Simulation summary

formula  symmetry  case  experiment  theory  remark  result
PS3Sb2Sc6  C2/m  at the lattice parameters of Sc6As2PS3  -  r2SCAN meta-GGA  -  lowest zone-center optical phonon frequency (negative if imaginary) 98.40 1/cm
HfO3Pb  R3m  at a pressure of 10 GPa  HfO3Pb (Pbam) at ambient pressure: volume = 14.12 Å³/atom (diffraction)  optB88-vdW  -  atomic volume 13.7 Å3/atom
Al2C4Ti3W3  P3m1  -  -  TPSS  -  E_form -0.57 eV/atom
Al4AsNP2  Pmm2  +1% axial strain along [001] at fixed cross-section  -  r2SCAN+D3(BJ)-ATM  -  calculated bandgap 1.17 eV
Si2Te  Cmcm  at a pressure of 8 GPa  -  HSE06 hybrid DFT  -  calculated bandgap 0.00 eV
NaN3  R-3m  started as R3m  -  WC  -  atomic volume 14.6 Å3/atom
Al2CLa6O  Fm-3m  -  -  DFT-LDA  -  atomic volume 25.2 Å3/atom
CaMg3  Pm-3m  at the lattice parameters of Mg3Y  -  rMS-RPBEl  doubtful  average vF 7.685 10⁵ m/s
CdIn2O6Pb  R3  -  -  r2SCAN meta-GGA  -  atomic volume 13.3 Å3/atom
AgPd2Zn  P4/mmm  -  -  PET-OMat-S (machine-learned potential)  -  E_form -0.36 eV/atom
Al2B6Ga  R-3m  -  -  PET-OMat-S (machine-learned potential)  without LO-TO splitting  ω_max(Γ) 917 1/cm
CuFMgTe  P4/nmm  -  -  SCAN+rVV10  -  atomic volume 16.3 Å3/atom
AuBa4  Pm-3m  -  -  HSE06 hybrid DFT  -  νH 0.260; longitudinal sound speed in the polycrystalline material 2.389 km s⁻¹; transverse sound velocity vt of the polycrystalline aggregate 1.361 km s⁻¹; Debye temperature from elastic constants 116.5 K
Ni4PdPt  F-43m  at the lattice parameters of MnPdNi4  -  WC  -  net magnetic moment μ 0.49 μB per atom
Br2CaSr  R-3m  -  -  BLYP  doubtful: it relaxed to a cell whose proportions differ from the given one's by over 8%  near-Fermi-level density of states (DOS, window half-width ≈ 0.2 eV) 0.519 states/eV per atom; average vF 3.295 10⁵ m/s
GeIn4S2SiTe4  Amm2  at a pressure of 1.5 GPa  -  PET-MAD-S 1.6 (machine-learned potential)  -  atomic volume 25.6 Å3/atom
Bi2LaLi3  P-3m1  -  -  optB88-vdW  -  lowest zone-center optical phonon frequency (negative if imaginary) 64.11 1/cm
AlInS3  R3c  -  -  DFT (PBEsol)  -  B0 88 GPa
MAX-phase CGaNb2  -  (0001) biaxial strain, ε = -1.5%  -  DFT (PBEsol)  -  near-Fermi-level density of states (DOS, window half-width ≈ 0.2 eV) 0.414 states/eV per atom; energy relative to the unstrained structure 6.007 meV atom⁻¹; average in-plane normal stress (+ tensile, − compressive) -4.603 GPa
AgAlInLa  F-43m  at the lattice parameters of MgLaAgIn  -  DFT (PBEsol)  -  nearest-neighbor distance averaged over all atoms 3.148 Å; average distance from the Al site to its 8 nearest neighbors 3.148 Å
Sn5SSe2Te2  R-3m  -  -  r2SCAN meta-GGA  -  calculated bandgap 0.00 eV
BiF5Pb  C2/c  -  -  DFT (PBEsol)  -  crystallographic density Dx 5.790 g/cm³; nearest-neighbor distance averaged over all atoms 2.267 Å; lattice constant a 10.13 Å; b-axis lattice constant 7.377 Å; cell parameter along the c axis 8.676 Å; ∠(a, c) of the conventional cell 115.2 deg
Hf4ZnC2S  P-6m2  -  -  HSE06 hybrid DFT  -  near-Fermi-level density of states (DOS, window half-width ≈ 0.2 eV) 0.330 states/eV per atom
Co3Ni2  I4/mmm  -  -  EAM (force field)  -  lowest zone-center optical phonon frequency (negative if imaginary) 167.8 1/cm